DFT results

formula  space group  case  lab value  method  remark  maximum zone-center phonon frequency (no LO-TO splitting) [1/cm]
Zn3Zr2TiN6  C2/m  -  -  DFT (PBEsol)  without LO-TO splitting  676
Mg3Y2O6  R3m  -  -  MACE-MPA-0+D3(BJ) (machine-learned potential)  without LO-TO splitting  640
Ta2ZnAl  Amm2  +2% biaxial strain in the (001) plane  -  PET-MAD-S 1.6 (machine-learned potential)  without LO-TO splitting  371
Ti3VCN  Imm2  -  -  MACE-MPA-0 (machine-learned potential)  without LO-TO splitting  618
Nb5Ta  C2/m  -  -  r2SCAN meta-GGA  without LO-TO splitting  191
bismuth niobate  Cmc2_1  under biaxial strain of +1% in the (001) plane  unstrained BiNbO4 (Pnna): highest zone-centre phonon = 894 cm⁻¹ (powder, Raman scattering at room temperature)  DFT (PBEsol)  without LO-TO splitting  858
AgSn2  Fm-3m  -  -  r2SCAN meta-GGA  without LO-TO splitting  115
laitakarite (Bi4Se3)  -  -  -  r2SCAN+rVV10  without LO-TO splitting  167
TlPF4  C2  -  -  r2SCAN meta-GGA  without LO-TO splitting  770
Nb4Rh4SbAs3  P-43m  -  -  DFT (PBEsol)  without LO-TO splitting  244
delafossite silver indium oxide  -  ε_[11-20] = -3%, uniaxial  unstrained AgInO2 (3-layer polytype, R-3m): highest zone-centre phonon = 614 cm⁻¹ (powder, Raman)  r2SCAN meta-GGA  without LO-TO splitting  617
TaAl2  P6/mmm  -  -  r2SCAN meta-GGA  without LO-TO splitting  385
LaGeTaO6  P-31c  -  -  MACE-MPA-0 (machine-learned potential)  without LO-TO splitting  728
r-boron nitride  R3m  under biaxial strain of +1% in the (0001) plane  unstrained BN (rhombohedral, ABC stacking, R3m): highest zone-centre phonon = 1366 cm⁻¹ (powder, Raman spectroscopy)  GFN1-xTB (tight binding)  without LO-TO splitting  1196
MgCdZnS3  P6_3mc  -  -  DFT (PBEsol)  without LO-TO splitting  392
Cs2LiGaCl6  P-3m1  -  -  PET-OMat-S (machine-learned potential)  without LO-TO splitting  325
Sr2Zn3O5  Immm  -  -  r2SCAN meta-GGA  without LO-TO splitting  610
Ge2As2Te5  P-3m1  -  -  vdW-DF2  without LO-TO splitting  163
K2AlH5  P4/mmm  -  -  HISS  without LO-TO splitting  1558
Na2HgS2  I4/mmm  -  -  BEEF-vdW  without LO-TO splitting  344
WTaNbAl9  Fmm2  -  -  MACE-MPA-0 (machine-learned potential)  without LO-TO splitting  380
polonium dioxide  Fm-3m  under biaxial strain of +1% in the (001) plane  -  DFT (PBEsol)  without LO-TO splitting  455
Ti4Cr  I4/m  -  -  SevenNet-l3i5 (machine-learned potential)  without LO-TO splitting  214
Ta2W3  R-3m  -  -  HSE06 hybrid DFT  without LO-TO splitting  206
Ta2VC2Si  I4mm  -  -  DFT (PBEsol)  without LO-TO splitting  723
ordered BaAs0.25P2.75  P1  -  -  r2SCAN meta-GGA  without LO-TO splitting  460
LaAlIn2O6  R-3  -  -  r2SCAN meta-GGA  without LO-TO splitting  609
ordered Sr0.5Ca0.5Cu  Fm-3m  -  -  PET-MAD-S 1.6 (machine-learned potential)  without LO-TO splitting  175
BaAuIn  P-6m2  -  -  DFT (PBEsol)  without LO-TO splitting  135
Pt3S2Se4  P-3m1  -  -  rev-vdW-DF2  without LO-TO splitting  316
Li2MgCl2Br2  Cmmm  -  -  r2SCAN+D4  without LO-TO splitting  357
Hf3Te2  I4/mmm  under biaxial strain of +1.5% in the (001) plane  -  rVV10  without LO-TO splitting  167